First-principles data

With rev-vdW-DF2, we obtain for Zr$_5$Se$_6$Te$_4$ [P3m1, No. 156] a volume per atom of 27.0 Å³ per atom.
Calculations on Si$_2$CO$_6$ [C222, No. 21] with SevenNet-0+D3(BJ) (machine-learned potential) yield a frequency of the lowest Γ-point optical mode (negative values denote imaginary frequencies) of -145.6 cm-1.
Calculations on MgCdSn$_2$O$_6$ [R3, No. 146] (-0.5% equibiaxial strain in (0001)) with HSE06@PBE yield a calculated band gap of 3.39 eV.
With PET-MAD-S 1.6 (machine-learned potential), we obtain for beta-Mg$_3$As$_2$ [P-3m1, No. 164] a volume per atom of 21.1 Å³ per atom. Measurements on Mg3As2 (Pn-3m) find a volume of 22.70 Å³/atom (diffraction).
With PBE, we obtain for CoIr$_2$RuSi$_4$ [Pm, No. 6] (12 GPa) a magnetic moment per atom of 0.03 μB/atom.
With optB88-vdW, we obtain for PtS$_2$ [P-3m1, No. 164] (remark: doubtful: it relaxed to a cell whose proportions differ from the given one's by over 8%) a calculated band gap of 0.40 eV. When it is measured, the band gap is 0.7 eV (powder, quoted from Hulliger).
Calculations on a 2D sheet of CuSnO$_2$ (uniaxial ΔL/L$_0$ = +1.6% along the in-plane direction orthogonal to a shortest lattice vector) with PBE yield a calculated band gap of 0.00 eV.
With r²SCAN, we obtain for BaCaTi$_2$O$_6$ [P4/mmm, No. 123] (-1.6% uniaxial deformation along [110]) a strain averaged over the two transverse directions of 0.390 %.
With HSE03, we obtain for MgCd$_2$SSe$_2$ [Imm2, No. 44] (-2.4% equibiaxial strain in (001)) a calculated E$_g$ (direct) of 1.929 eV.
With PBEsol, we obtain for Cs$_2$InCoF$_6$ [Fm-3m, No. 225] a magnetic moment per atom of 0.22 μB/atom.
Calculations on Ca$_2$TiZrO$_6$ [P4/mmm, No. 123] with SevenNet-l3i5 (machine-learned potential) yield a C44 of 69.11 GPa, a Poisson's ratio (Hill) of 0.278, a longitudinal wave velocity of the polycrystalline aggregate of 8.403 km s⁻¹, a v$_t$ (polycrystal) of 4.660 km s⁻¹ and an elastic Debye temperature θ$_D$ of 655.8 K.
Calculations on WRuIr$_2$ [Pmm2, No. 25] (+2% uniaxial deformation along [001]) with CHGNet 0.3.0 (machine-learned potential) yield an energy difference ΔE with respect to the unstrained lattice of 2.896 meV atom⁻¹ and a longitudinal stress in uniaxial tension (+) or compression (−) of 3.379 GPa.
Calculations on SiSn [R-3m, No. 166] with PBE yield a cell length a of 4.228 Å, a cell length c of 21.50 Å, a crystallographic density D$_x$ of 4.394 g cm⁻³, a mean NN distance of 2.572 Å and a shortest Sn–X distance (X any atom) of 2.619 Å.
Calculations on KFeSe$_2$ [C2/c, No. 15] (under biaxial strain of +1.5% in the (001) plane, other dimensions fixed) with PBEsol (remark: doubtful) yield a m$_e$* of 2.26 m₀.
With vdW-DF-cx, we obtain for MnSnTa$_2$O$_8$ [C2/m, No. 12] (spins antiparallel between neighbouring (001) planes) a maximum local spin moment of 4.494 μB and an E − E$_{FM}$ (FM-initialized reference) of -2.09 meV per Mn atom.
Calculations on SrFeCdBi [I4/mmm] with PBEsol yield a volume per atom of 25.8 Å³ per atom.